First-principles data

Task: estimate the PET-OMAD-S (machine-learned potential) result for the Rh6Hf2C(111) surface (Fm-3m, cubic) (18.3 Å thick film).
Answer: surface energy 2.2 J/m2

Task: estimate the hybrid DFT (HSE06) result for the Mn4CaGe6(100) surface (I-42m, tetragonal) (9.5 Å thick film) (remark: doubtful: it includes the strain energy of another functional's geometry).
Answer: surface energy 0.5 J/m2

When Al2ZnSe4 (I-4) is measured, the band gap is 3.52 eV (at 13 K, by optical spectroscopy, on a single crystal).
Q: What does LC-ωPBE give for a copper dopant on a zinc site in Al2ZnSe4 (P-42m, tetragonal) (1 out of 8) (remark: doubtful)?
A: The calculated widest gap near the Fermi level is 4.967 eV and the calculated gap between filled and empty levels is 4.967 eV.

Q: What does HSEsol give for Mo4As3P (Pm, monoclinic)?
A: The density of states within about 0.4 eV of the Fermi level is 0.398 states/eV per atom.

Q: What does r2SCAN+rVV10 give for a neutral copper antisite on the ruthenium site in CuRuO4 (Pnc2, orthorhombic) (24-site supercell, all Δμ = 0 relative to the elemental phases)?
A: The defect formation energy is 3.5 eV.

Q: What does hybrid DFT (HSE06) give for the KAs2(010) surface (C2/m, monoclinic) (10.9 Å thick film)?
A: The surface energy is 0.4 J/m2.

Q: What does r2SCAN+D3(BJ)-ATM give for the (100) surface of In3Al2AsSb4 (I-4m2) (8.9 Å film)?
A: The surface energy is 0.6 J/m2.

Task: estimate the DFT-PBEsol result for Ga5W4Ta2B3 (C2, monoclinic).
Answer: volume 14 Å³/atom

Q: What does DFT-PBEsol give for the Li2HCl(11-20) surface (R-3m, rhombohedral) (8.3 Å thick film)?
A: The surface energy is 0.4 J/m2.

Q: What does DFT-PBEsol give for the CuPrSb2(100) surface (P4/nmm, tetragonal) (4.3 Å thick film)?
A: The work function is 3.8 eV.

Q: What does DFT (LDA) give for Ga3BiSb2Se6Te3 (P31m)?
A: The density of states within about 0.4 eV of the Fermi level is 0.165 states/eV per atom.

Task: estimate the MS2 result for a neutral Sc vacancy (8-fold site) in Sc5Si3 (P63/mcm) (32-atom cell).
Answer: density of states within about 0.4 eV of the Fermi level 0.541 states/eV per atom

Task: estimate the rev-vdW-DF2 result for the ZnMg2SSe2(100) surface (Cmc21, orthorhombic) (18.5 Å thick film).
Answer: ionization energy 6.2 eV

Task: estimate the DFT (r2SCAN) result for PtIrRuMo3 (Amm2, orthorhombic).
Answer: density of states within about 0.4 eV of the Fermi level 0.792 states/eV per atom

Task: estimate the r2SCAN-L result for a neutral bismuth self-interstitial in Bi2PdY6 (P31m, trigonal) (27-site supercell, all Δμ = 0 relative to the elemental phases) (remark: doubtful: it includes the strain energy of another functional's geometry).
Answer: defect formation energy 0.0 eV

Q: What does DFT (r2SCAN) give for the Sn2BaO3(110) surface (C2/c, monoclinic) (5.0 Å thick film)?
A: The ionization energy is 4.9 eV.